Calculated properties

* rock-salt BaSe (space group Fm-3m): optB86b-vdW elastic constant C33 93.9 GPa, elastic constant C44 14.9 GPa, elastic constant C66 14.9 GPa
* β-brass (CuZn): HSEsol elastic constant C33 141 GPa, elastic constant C44 100 GPa, elastic constant C66 100 GPa; vs measured: C44 = 82.4 GPa (experiment)
* CsCl-type TiFe: BLYP elastic constant C33 352 GPa, elastic constant C44 62.8 GPa, elastic constant C66 62.8 GPa; vs measured: C44 = 74.9 GPa (B2 (CsCl type), ultrasonic resonance and velocity)
* AlB2-type TaB2: r²SCAN+rVV10 elastic constant C33 463 GPa, elastic constant C44 226 GPa, elastic constant C66 242 GPa
* rhombohedral GdFe3(BO3)4 (space group R32, no. 155): HSEsol elastic constant C33 224 GPa, elastic constant C44 52.2 GPa, elastic constant C66 75.7 GPa
* NdScO3 (space group Pnma): vdW-DF3-opt2 elastic constant C33 282 GPa, elastic constant C44 86.9 GPa, elastic constant C66 103 GPa
* C15 YAl2: PBE+D3 elastic constant C33 188 GPa, elastic constant C44 62.4 GPa, elastic constant C66 62.4 GPa
* LiSrAlF6 (space group P-31c): HSE06 elastic constant C33 103 GPa, elastic constant C44 43.1 GPa, elastic constant C66 32.2 GPa
* cubic EuB6 (space group Pm-3m, no. 221): AM05 elastic constant C33 453 GPa, elastic constant C44 61.5 GPa, elastic constant C66 61.5 GPa; vs measured: C44 = 60 GPa (single crystal, 200 K, ultrasonic)
* cubic Mo (space group Im-3m, no. 229): OFR2 elastic constant C33 491 GPa, elastic constant C44 106 GPa, elastic constant C66 106 GPa; vs measured: C44 = 110 GPa (bcc, single crystal, 298 K)
* tetragonal CeCu2Si2 (space group I4/mmm, no. 139): r2SCAN elastic constant C33 198 GPa, elastic constant C44 90.9 GPa, elastic constant C66 68.0 GPa
* rutile ZnF2 (space group P4_2/mnm, no. 136): revPBE elastic constant C33 168 GPa, elastic constant C44 29.3 GPa, elastic constant C66 64.8 GPa; vs measured: C33 = 192.2 GPa, C44 = 39.5 GPa, C66 = 80.7 GPa
* geikielite (MgTiO3) (space group R-3, no. 148): PBE elastic constant C33 255 GPa, elastic constant C44 72.9 GPa, elastic constant C66 90.1 GPa
* corundum-type Ti2O3: revPBE+D3 elastic constant C33 314 GPa, elastic constant C44 96.3 GPa, elastic constant C66 87.2 GPa
* CuAs2O4 (space group P42/mbc): PBE+D3 elastic constant C33 136 GPa, elastic constant C44 4.2 GPa, elastic constant C66 23.0 GPa
* zincochromite (ZnCr2O4): r2SCAN elastic constant C33 277 GPa, elastic constant C44 91.8 GPa, elastic constant C66 91.8 GPa
* orthorhombic Bi2ZnB2O7 (space group Pba2, no. 32): r²SCAN0 elastic constant C33 189 GPa, elastic constant C44 63.2 GPa, elastic constant C66 52.3 GPa
* skutterudite PrRu4P12: vdW-DF3-opt2 elastic constant C33 304 GPa, elastic constant C44 103 GPa, elastic constant C66 103 GPa
* Bi4Si3O12 (space group I-43d): optB88-vdW elastic constant C33 146 GPa, elastic constant C44 49.6 GPa, elastic constant C66 49.6 GPa
* wurtzite GaN: HSE06+D3 elastic constant C33 414 GPa, elastic constant C44 100 GPa, elastic constant C66 117 GPa; vs measured: C33 = 398 GPa (wurtzite), C44 = 105 GPa (single crystal, 300 K), C66 = 122 GPa (wurtzite, Brillouin scattering)
* orthorhombic MgCr2O4 (space group Cmcm, no. 63): RPBE elastic constant C33 319 GPa, elastic constant C44 108 GPa, elastic constant C66 95.2 GPa
* alpha-LiAlSi2O6: BEEF-vdW elastic constant C33 255 GPa, elastic constant C44 95.9 GPa, elastic constant C66 60.9 GPa
* cubic BN (space group F-43m, no. 216): revTPSS elastic constant C33 781 GPa, elastic constant C44 449 GPa, elastic constant C66 449 GPa; vs measured: C44 = 480 GPa
* normal spinel ZnFe2O4: revPBE+D3 elastic constant C33 206 GPa, elastic constant C44 75.7 GPa, elastic constant C66 75.7 GPa; vs measured: C44 = 75.9 GPa (single crystal, 0 K, ultrasound velocity)